Computed values

- cadmium mercury sulfide Cd2HgS3 [Imm2], -2.25% biaxial strain in the (001) plane: r2SCAN meta-GGA lowest optical phonon at the zone centre (negative if imaginary) 25.85 cm⁻¹
- Ti2HfGeO8 [Imm2], on the lattice of HfSn2GeO8: HSE06 hybrid DFT calculated smallest direct gap 2.712 eV
- NaGe3 [Pm-3m]: DFT-LDA (remark: doubtful: the k-mesh, or the interpolation on it, may be too coarse) density of states within about 0.2 eV of the Fermi level 0.374 states/eV per atom
- ordered Na0.5Li0.5Ta0.5Nb0.5O3 [R3]: DFT-LDA lattice constant a 5.269 Å, lattice constant c 13.65 Å, density 6.068 g/cm³, mean distance to the nearest neighbour 1.958 Å
- zincblende aluminum nitride: DFT (PBEsol) static permittivity 8.5 [measured: AlN (F-43m): static permittivity 8.07 (film, from the ellipsometric dielectric function)]
- Ag-In compound AgIn [P-6m2], -1% biaxial strain in the (11-20) plane: DFT (PBE) (remark: doubtful) energy relative to the unstrained cell 0.784 meV/atom
- ordered Al0.75Ga0.25Sb [P-43m], on the lattice of Al3GaBi4: PW91 calculated smallest direct gap 0.355 eV
- Ag2Na2Cl3Br [Pmm2]: DFT (PBE) density 3.949 g/cm³, mean distance to the nearest neighbour 2.810 Å, lattice constant a 4.071 Å, lattice constant b 5.788 Å, lattice constant c 7.995 Å, mean distance from the Na site to its 6 nearest neighbours 2.895 Å
- ordered PbS0.25Se0.75 [Pmm2]: GLLB-SC (remark: doubtful) mean electron mass 0.18 electron masses
- cadmium vanadium oxide CdVO3 [Cmcm], started as Cmcm: DFT-LDA net moment 0.18 μB per atom [measured: CdVO3 (Pnma): net moment 0.2 μB/atom (roughly, at 2 K, by SQUID magnetometry, on a polycrystal)]
- ordered In0.8Ga0.2Sb [R3m], -0.5% uniaxial strain along [11-20]: PET-OMAD-S (machine-learned potential) volume 33.3 Å³ per atom
- ordered WS1.25Se0.75 [P3m1], -1% biaxial strain in the (0001) plane: GFN1-xTB (tight binding) mean electron mass 0.78 electron masses
- PbSiGe2 [P3m1]: r2SCAN+rVV10 density of states within about 0.2 eV of the Fermi level 0.102 states/eV per atom
- ordered Sn0.5Ge0.5Se0.5Te0.5 [R3m], -1.5% biaxial strain in the (0001) plane: MACE-MPA-0 (machine-learned potential) (remark: doubtful: it relaxed to a cell whose proportions differ from the given one's by over 8%) energy relative to the unstrained cell 1.961 meV/atom, mean in-plane stress, positive in tension -0.738 GPa
- CoCu2SiS4 [I-42m]: DFT (PBEsol) (remark: not the ground state) net moment 0.37 μB per atom
- La-Mn-Ga compound LaMnGa2 [P4/mmm]: MACE-MPA-0 (machine-learned potential) shear modulus (Hill average) 23.96 GPa, Young's modulus (Hill average) 64.57 GPa, elastic constant C11 76.37 GPa, elastic constant C12 62.45 GPa, elastic constant C13 60.19 GPa, elastic constant C33 135.2 GPa
- indium scandium zinc oxide InScZnO4 [R3m]: MACE-MPA-0+D3(BJ) (machine-learned potential) volume 12.8 Å³ per atom
- In2NBr [R3m]: PBE+D3(BJ) calculated smallest direct gap 0.587 eV
- potassium manganese telluride K6MnTe4 [P6_3mc], spins alternating (0001) planes: DFT (PBEsol) net moment 0.00 μB per atom
- ordered InP0.25As0.75 [I-42m]: PET-OMAD-S (machine-learned potential) lowest optical phonon at the zone centre (negative if imaginary) 52.73 cm⁻¹
- strontium zirconium titanium oxide Sr3ZrTi2O9 [P4/mmm]: MACE-MPA-0 (machine-learned potential) (remark: without LO-TO splitting) top optical phonon 801 cm⁻¹
- ordered Cd0.5Mg0.5S0.5Se0.5 [Pmm2]: revPBE hole mass (harmonic mean over directions) 0.423 m_e
- Hg2SbI [P3m1]: r2SCAN meta-GGA density of states within about 0.2 eV of the Fermi level 0.343 states/eV per atom, mean Fermi velocity 7.312 10⁵ m/s
- Ru-Co-Ni compound Ru2Co3Ni3 [P-4m2]: DFT (PBE) net moment 0.90 μB per atom